DFT (PBE) gives Cu2ScAlO4 (P-3m1) (remark: doubtful) a reciprocal of the direction-averaged inverse hole effective mass of 2.191 m_e, an elastic stiffness c11 of 214.4 GPa, an elastic stiffness c12 of 74.85 GPa, a νH of 0.335 and a longitudinal sound velocity vl (polycrystalline) of 6.850 km s⁻¹. PET-OMat-S (machine-learned potential) predicts that Cu2Sb-type Mn2Sb (uniaxial strain ∥ [001]: +3%) has an atomic volume of 17.1 Å^3/atom. As measured, unstrained Mn2Sb (P4/nmm) has a volume of 18.17 Å³/atom (diffraction). PET-OMAD-S (machine-learned potential) predicts that Ga3AsSb2 (#44) (uniaxial strain ∥ [010]: +0.5%) has an atomic volume of 26.5 Å^3/atom. DFT (PBEsol) gives Ba2AlTaO6 (#123) an atomic volume of 12.7 Å^3/atom. rev-vdW-DF2 gives ScGe2SbTe5 (#156) an atomic volume of 29.2 Å^3/atom. DFT (PBEsol) gives FeSi-type CoSi (biaxially strained by +1% in the (001) plane) an atomic volume of 10.8 Å^3/atom. PET-MAD-S 1.6 (machine-learned potential) predicts that Al2NP (#160) has a ΔHf of -0.81 eV per atom. GW (G₀W₀@PBE) predicts that GaN (#194) (pressure: 6 GPa) has a calculated VBM–CBM gap of 2.07 eV. When GaN (P63mc) at ambient pressure is measured, the band gap is 3.39 eV (300 K). PBE+D3(BJ) predicts that cuprite Cu2O (uniaxial strain ∥ [001]: -1.5%) (remark: without LO-TO splitting) has a highest Γ-point phonon frequency of 648 cm-1. Measurements on unstrained Cu2O (cuprite, Pn-3m) find a highest zone-centre phonon of 605 cm⁻¹ (single crystal, infrared reflectance with Kramers-Kronig transformation). DFT (PBEsol) gives Sr6Ru2ZnO12 (#12) (biaxially strained by -1.2% in the (001) plane) a lattice parameter a of 16.23 Å, a b of 5.408 Å, a lattice parameter c of 6.927 Å, a calculated density of 5.845 g/cm3, a ⟨dNN⟩ of 2.098 Å and a shortest Sr nearest-neighbour distance of 2.378 Å. DFT (PBE) gives HgRuP2 (R3m) (at 6 GPa) a N(E) within ~0.2 eV of EF of 0.750 states/eV per atom and an average electron speed at the Fermi level of 3.955 10⁵ m/s. DFT (LDA) gives WSnS4 (#187) an atomic volume of 18.8 Å^3/atom. DFT (PBEsol) predicts that CoNi3Si4 (#146) (biaxially strained by -1.5% in the (0001) plane) has a strain perpendicular to the (0001) plane of 1.416 %. RPBE predicts that zinc-blende SiSn (remark: doubtful: the gap is so narrow that the bands may be inverted) has a reciprocal of the direction-averaged inverse hole effective mass of 0.048 m_e. rSCAN predicts that Zr2SnGeO8 (#35) has a ΔHf of -2.76 eV per atom. WC gives Pr2PdO4 (I4/mmm) (remark: doubtful: the cells may be in different spin or electronic states, so their differences needn't come from the stated change) a N(E) within ~0.2 eV of EF of 3.712 states/eV per atom. DFT (r2SCAN) gives Sr2Mn2O5 (#55) (ferromagnetic (100) sheets with alternating magnetization) a calculated VBM–CBM gap of 0.66 eV. DFT (PBE) predicts that CdO (Fm-3m) has a N(E) within ~0.2 eV of EF of 0.045 states/eV per atom, a Voigt–Reuss–Hill shear modulus of 44.98 GPa, a Young's modulus (Voigt–Reuss–Hill average) of 120.7 GPa, an elastic stiffness c11 of 183.9 GPa, an elastic stiffness c12 of 98.25 GPa and an elastic stiffness c44 of 46.49 GPa. DFT (PBE) predicts that NaHF2 (#166) has a lowest zone-centre optic mode frequency (negative when imaginary) of 145.7 cm-1, an average ε∞ of 1.706, a direction-averaged n(0) of 1.306 and an optical birefringence (extraordinary minus ordinary) of 0.075. Experimentally, it has a refractive index of 1.26 (at 589 nm, middle principal value). PET-OMAD-S (machine-learned potential) predicts that GeSi9C2 (#6) has an atomic volume of 16.2 Å^3/atom. rev-vdW-DF2 predicts that GeBi2SeTe3 (R3m) has a ΔHf of -0.23 eV per atom. DFT (PBE) gives LiCuO (#139) (applied [110]–[001] shear of +3.38%) a reciprocal of the direction-averaged inverse hole effective mass of 3.164 m_e, a strain energy Es of 0.985 meV per atom and a stress in shear of 0.794 GPa. revPBE+D3(BJ) gives Li3Au (#225) an atomic volume of 13.4 Å^3/atom. Experiment gives it a volume of 15.64 Å³/atom (diffraction). HSE03 predicts that MgCuO2 (#166) has a max. atomic spin moment ms of 0.659 μ_B.